Computed values

Mn-Fe-Pd-Ni compound MnFe<sub>2</sub>Pd<sub>2</sub>Ni<sub>7</sub> (Pmm2)
functional: SevenNet-l3i5 (machine-learned potential)
heat of formation: -0.1 eV/atom

wurtzite indium arsenide, at 3 GPa
functional: PBE
a: 4.288 Å
c: 7.051 Å
crystallographic density D<sub>x</sub>: 5.613 g/cm^3
average nearest-neighbor distance: 2.630 Å
smallest first-neighbour distance of arsenic: 2.630 Å
first-shell As bond distance (max.): 2.638 Å
experimental value: InAs (F-43m) at ambient pressure: density 5.66 g/cm³ (300 K); InAs (wurtzite, P63mc) at ambient pressure: a = 4.274 Å

ordered Si<sub>0.375</sub>Ge<sub>0.625</sub> (Pmm2), +1.5% (100) biaxial strain, out-of-plane dimension fixed
functional: PET-OMat-S (machine-learned potential)
energy relative to the unstrained structure: 5.082 meV per atom
avg. in-plane stress (+ = tension): 2.369 GPa

barium titanium manganese antimonide Ba<sub>2</sub>TiMnSb<sub>4</sub> (I-4m2)
functional: PBEsol
remark: doubtful
magnetization M: 0.4 μ_B/atom

TiNi2Al (Fm-3m)
functional: PBEsol
second-order elastic constant C<sub>44</sub>: 105.3 GPa
Hill-averaged Poisson ratio: 0.324
longitudinal sound velocity v<sub>l</sub> (polycrystalline): 6.535 km/s
shear sound speed (polycrystalline): 3.334 km/s
θ<sub>D</sub>^el: 481.1 K
experimental value: Debye temperature 411 K (Heusler)

ordered WS<sub>0.5</sub>Se<sub>1.5</sub> (P3m1)
functional: PBEsol
remark: doubtful: it includes the strain energy of another functional's geometry
heat of formation: -0.7 eV/atom

tungsten molybdenum rhenium sulfide W<sub>2</sub>MoReS<sub>8</sub> (P-6m2)
functional: LDA
volume: 17 Å³ per atom

scandium aluminum gallium nitride Sc<sub>2</sub>AlGa<sub>3</sub>N<sub>6</sub> (Cm)
functional: LDA
calculated E<sub>g</sub>: 1.9 eV

iron tin germanide Fe<sub>3</sub>SnGe (R3m)
functional: PBE
magnetization M: 1.2 μ_B/atom

anatase-type SnO2 (I41/amd)
functional: LDA
volume: 13 Å³ per atom
experimental value: SnO2 (P42/mnm): volume 11.91 Å³/atom (diffraction)

silver indium tin antimonide Ag<sub>4</sub>In<sub>2</sub>SnSb (Pmm2)
functional: PBE+D3
bulk elastic modulus: 65 GPa

zirconium tantalum palladium silicide ZrTaPd<sub>2</sub>Si<sub>4</sub> (Pm)
functional: PBEsol
mean distance between the tantalum site and the 7 closest atoms: 2.628 Å

Cs<sub>2</sub>SnBrClI<sub>4</sub> (I4mm), (001)-plane biaxial strain: +3%
functional: r²SCAN
energy relative to the unstrained structure: 3.165 meV per atom
avg. in-plane stress (+ = tension): 0.383 GPa

ordered Mg<sub>0.5</sub>Zn<sub>0.5</sub>Sn<sub>2</sub>O<sub>5</sub> (Amm2)
functional: SevenNet-0 (machine-learned potential)
bulk elastic modulus: 133 GPa

CaCo2B2O7 (R3c)
functional: PBE+U
a: 4.982 Å
c: 47.63 Å

lithium aluminum niobium oxide LiAlNb<sub>2</sub>O<sub>6</sub> (Pmm2), at 8 GPa
functional: WC
D(E) averaged from about 0.2 eV below to about 0.2 eV above E<sub>F</sub>: 0.367 states/eV per atom

HfV2TiSi4 (R3m)
functional: rSCAN
D(E) averaged from about 0.2 eV below to about 0.2 eV above E<sub>F</sub>: 0.696 states/eV per atom

strontium magnesium tungsten sulfide Sr<sub>2</sub>MgWS<sub>6</sub> (I4/m)
functional: PBE
remark: doubtful: it includes the strain energy of another functional's geometry
heat of formation: -1.2 eV/atom

B2 ZrPd
functional: PBEsol
crystallographic density D<sub>x</sub>: 9.056 g/cm^3
average nearest-neighbor distance: 2.866 Å
a: 3.309 Å
mean distance between the zirconium site and the 8 closest atoms: 2.866 Å

rock-salt HfN (Fm-3m)
functional: PBE
second-order elastic constant C<sub>44</sub>: 113.8 GPa
Hill-averaged Poisson ratio: 0.260
longitudinal sound velocity v<sub>l</sub> (polycrystalline): 5.881 km/s
shear sound speed (polycrystalline): 3.347 km/s
θ<sub>D</sub>^el: 490.6 K
experimental value: C44 150 GPa (rock salt), Poisson's ratio 0.28 (sound velocity), Debye temperature 291 K (NaCl type, 298 K, diffraction, X-ray Debye-Waller factors)

ferroelectric lithium tantalate, (0001)-plane biaxial strain: +2.4%
functional: r²SCAN
minimum optical phonon frequency ω<sub>min</sub> at the Γ point (imaginary modes negative): 134.1 cm⁻¹

GeSi2N4 (Pm)
functional: PET-OMat-S+D3(BJ) (machine-learned potential)
volume: 11 Å³ per atom

hafnium tungsten oxide HfWO<sub>4</sub> (Pc)
functional: r²SCAN
remark: doubtful: it includes the strain energy of another functional's geometry
heat of formation: -2.8 eV/atom

SiO2 (C2/c)
functional: PBE+D3
volume: 13 Å³ per atom
experimental value: volume 17.22 Å³/atom (diffraction)